First-principles data

Calculations on cubic MoTe2 (molybdenum ditelluride) in Pa-3, cubic with LDA (VWN) (remark: doubtful: it includes the strain energy of another functional's geometry) yield a ΔE relative to P21/m of 410.4 meV per atom. Calculations on LiLaI4 in Pmc21 with PET-MAD-S 1.6 (machine-learned potential) yield a volume of 39.6 Å3/atom. Experimentally, Ni (Fm-3m) has a plasma energy of 4.9 eV and a product of resistivity and mean free path of 18.3 10⁻¹⁶ Ω m² (film, 295 K, by Fuchs' model, Fuchs-Sondheimer fit of resistivity against thickness). Experimentally, Ni (fcc, Fm-3m) has an ordered moment of 0.6 μB (for Ni, 0 K, neutron diffraction). With DFT-r2SCAN, we obtain for Ni (nickel) (in the ferromagnetic phase) a DOS near EF (about ±0.4 eV) of 1.209 states/eV per atom, a spin polarization near EF of -75.96 %, a maximum local spin moment of 0.747 μB, a Drude plasma energy ħω_p averaged over directions of 7.755 eV and a (ρλ)_avg over directions of 4.434 10⁻¹⁶ Ω m². With DFT (LDA), we obtain for Sc2CuS3Se in P-6m2 (+0.75% uniaxial strain along [11-20]) a volume of 20.1 Å3/atom. Calculations on cubic Mn6MgInC2 (manganese magnesium indium carbide) in Fm-3m, cubic (in the ferromagnetic phase) with DFT-PBEsol yield a magnetic moment per atom of 0.95 μB per atom. Calculations on tetragonal LuBa2Cu3O6 (lutetium barium copper oxide) in P4/mmm, tetragonal (biaxial ε∥ = +2%, (110) plane) with DFT-PBEsol yield a DOS near EF (about ±0.4 eV) of 0.408 states/eV per atom, a total energy per atom referenced to zero strain of 6.393 meV per atom and a mean in-plane normal stress in the tension-positive convention of 3.384 GPa. With DFT-PBE, we obtain for rhombohedral ScCdInO4 (scandium cadmium indium oxide) in R3m, rhombohedral (biaxial ε∥ = -3%, (11-20) plane) a volume of 14.0 Å3/atom. With SCAN, we obtain for scheelite strontium tungstate in I4_1/a, tetragonal (biaxial ε∥ = -4.5%, (001) plane) a volume of 13.9 Å3/atom. With DFT-PBEsol, we obtain for trigonal Au2Cu intermetallic in P-3m1, trigonal ((0001) in-plane biaxial strain of +1.5%, no out-of-plane cell relaxation) a DOS near EF (about ±0.2 eV) of 0.299 states/eV per atom and a Fermi-surface average of vF of 11.04 10⁵ m/s. With Stillinger-Weber (force field), we obtain for Hg2SSe in P-4m2 (-0.5% uniaxial strain along [001]) a total energy per atom referenced to zero strain of 0.091 meV per atom and a uniaxial normal stress (compression negative) of -0.218 GPa. Calculations on orthorhombic LaLuAl2O6 (lanthanum lutetium aluminum oxide) in Pmma, orthorhombic ((010) in-plane biaxial strain of -3.6%, no out-of-plane cell relaxation) with PBE+D3(BJ) yield a conduction-band effective mass of 0.63 m₀. Measurements on unstrained TiO2 (anatase, I41/amd) find a smallest direct gap of 3.98 eV (experiment quoted from earlier work). With DFT-PBE, we obtain for cubic TiO2 (titanium dioxide) in Fd-3m, cubic ((001) in-plane biaxial strain of +2.4%, no out-of-plane cell relaxation) a theoretical smallest valence-to-conduction band gap at the same k-point of 3.114 eV.